DFT results

VHfTaC3 (P3m1, trigonal), (0001) biaxial strain, ε = +1.5%; PBE; volume 11.1 Å³ per atom
Ir11Ni (P-6m2, hexagonal), [1-100] axis strained uniaxially by -1.2%; GFN1-xTB (tight binding); volume 15.1 Å³ per atom
Ce2TiAlO6 (P4/mmm, tetragonal); SevenNet-l3i5 (machine-learned potential); volume 11.5 Å³ per atom
IrNi3GeSi3 (Pm, monoclinic); SevenNet-0 (machine-learned potential); volume 13.2 Å³ per atom
InGa2AlSb4 (Pmm2, orthorhombic); PBEsol; volume 30.1 Å³ per atom
Pb4SSeTe2 (Pmm2, orthorhombic), (010) biaxial strain, ε = +0.8%; r2SCAN; volume 31.9 Å³ per atom
Ga7As6Sb (R3m, rhombohedral); GFN1-xTB (tight binding); volume 24.8 Å³ per atom
CoNiGeSi (P21, monoclinic), (001) biaxial strain, ε = -1.6%; WC; volume 11.4 Å³ per atom
SrBaZr2O6 (P4/mmm, tetragonal), [100] axis strained uniaxially by +0.75%; rigid-ion Morse (force field); volume 14.7 Å³ per atom
Fe2Co3Ni3 (P4mm, tetragonal); EAM (force field); volume 11.2 Å³ per atom
ordered Sc0.25In0.75N (Pm-3m, cubic), [111] axis strained uniaxially by +1.2%; PBE; volume 12.8 Å³ per atom
4H-Ge, P = 3 GPa; LDA; volume 21.3 Å³ per atom [measured: Ge (Fd-3m) at ambient pressure: volume = 22.64 Å³/atom (298 K, diffraction)]
In2GaAlSbAs3 (Pmm2, orthorhombic), [010] axis strained uniaxially by +2%; PBEsol; volume 27.0 Å³ per atom
Ca2AlSb (Amm2, orthorhombic); PET-OMAD-S (machine-learned potential); volume 27.7 Å³ per atom
TiNbCo4 (F-43m, cubic); PBEsol; volume 11.9 Å³ per atom
NbS2 (P-3m1, trigonal), P = 8 GPa; PBE+D3(BJ); volume 16.3 Å³ per atom
Si5C3Ge2 (Imm2, orthorhombic), (001) biaxial strain, ε = +1%; PBEsol; volume 14.0 Å³ per atom
SnGeSe2 (R-3m); PET-OMat-S (machine-learned potential); volume 25.2 Å³ per atom
In3PSb2 (Imm2, orthorhombic); revPBE; volume 33.3 Å³ per atom
Ta2O5 (Cmmm, orthorhombic); PBE; volume 14.1 Å³ per atom [measured: Ta2O5 (Pmmm): volume = 12.73 Å³/atom (diffraction)]
GeSi2N4 (Pm, monoclinic), (010) biaxial strain, ε = -2.25%; PBE; volume 10.9 Å³ per atom
ScCuOSe (Pmm2, orthorhombic); optB88-vdW; volume 16.2 Å³ per atom
AlSb (F-43m); CHGNet 0.3.0+D3(BJ) (machine-learned potential); volume 28.8 Å³ per atom [measured: volume = 28.86 Å³/atom (diffraction)]
AuInSeTe (P3m1), at 6 GPa; PBE; volume 28.3 Å³ per atom
SrLi4CTe (R3m, rhombohedral); AM05; volume 17.9 Å³ per atom
ordered Hf0.5Ti0.5S2 (P-3m1, trigonal), (0001) biaxial strain, ε = -2%; LDA; volume 18.3 Å³ per atom
CSi3 (P3m1, trigonal); SevenNet-0 (machine-learned potential); volume 14.3 Å³ per atom
HfSiO4 (P21); PBEsol; volume 20.8 Å³ per atom [measured: HfSiO4 (I41/amd): volume = 10.73 Å³/atom (diffraction)]
NiCdGe8 (C222, orthorhombic); revPBE; volume 20.0 Å³ per atom
Mn3NiN (P-4m2, tetragonal), (001) biaxial strain, ε = +1.2%; SevenNet-l3i5 (machine-learned potential) (remark: doubtful); volume 11.4 Å³ per atom [measured: unstrained Mn3NiN (Pm-3m): volume = 11.74 Å³/atom (diffraction)]
Al4NAs2Sb (Pmm2, orthorhombic); r2SCAN; volume 20.2 Å³ per atom
Lu2Zr2O7 pyrochlore; SevenNet-0 (machine-learned potential); volume 13.0 Å³ per atom